Calculated properties

Within WC, a neutral La self-interstitial in LaB6 in Pm-3m, No. 221 (supercell of 28 atoms) is found to have a density of states within about 0.4 eV of the Fermi level of 0.232 states/eV per atom.
A neutral vacancy on the Nb sublattice (site 1 of 2) in HfNb3C4 in R-3m, No. 166 (supercell of 32 atoms) was studied in DFT-PBEsol, where its density of states within about 0.4 eV of the Fermi level equals 0.305 states/eV per atom.
Substitutional Se on the Bi site in In2BiF in P4/nmm, No. 129 (12.5% Se substitution) was studied in PBE+D3(BJ), where its density of states within about 0.4 eV of the Fermi level equals 0.282 states/eV per atom.
A neutral vacancy on the Al sublattice (next to 1 Ir, 3 Mo and 6 Ru) in MoRu2Ir2Al4 in P3m1, No. 156 (supercell of 36 atoms) was studied in rev-vdW-DF2, where its density of states within about 0.4 eV of the Fermi level equals 0.631 states/eV per atom.
Within DFT-PBEsol, CoTiO3 in R-3 is found to have a density of states within about 0.4 eV of the Fermi level of 0.501 states/eV per atom, a spin polarisation near the Fermi level of -96.66 % and a largest spin moment on one atom of 2.490 μB. Measurements on CoTiO3 (R-3) find an ordered moment of 3.08 μB (ilmenite, for Co, 1.5 K, neutron powder diffraction).
Within DFT-PBEsol, ThAl2Pt in Cmcm, No. 63 is found to have a density of states within about 0.4 eV of the Fermi level of 0.617 states/eV per atom, a shear modulus (Hill average) of 43.08 GPa, a Young's modulus (Hill average) of 115.2 GPa, a highest zone-centre vibration of the computed cell of 348.7 cm⁻¹, a Poisson's ratio (Hill average) of 0.337 and a longitudinal speed of sound in a polycrystal of 4.168 km/s.
Within DFT-PBEsol, substitutional Mn on the W site (site 2 of 3) in WGeSi in Amm2, No. 38 (25% Mn substitution) is found to have a density of states within about 0.4 eV of the Fermi level of 0.284 states/eV per atom, a spin polarisation near the Fermi level of 28.27 %, a net spin moment of the cell of 0.831 μB and a largest spin moment on one atom of 0.869 μB.
Ru2Al3 in I4/mmm was studied in DFT-PBE, where its density of states within about 0.4 eV of the Fermi level equals 0.324 states/eV per atom.